At the r²SCAN0 level, α-magnesium hydride shows a volume of 9.9 Å³ per atom. As measured, it has a volume of 10.27 Å³/atom (diffraction).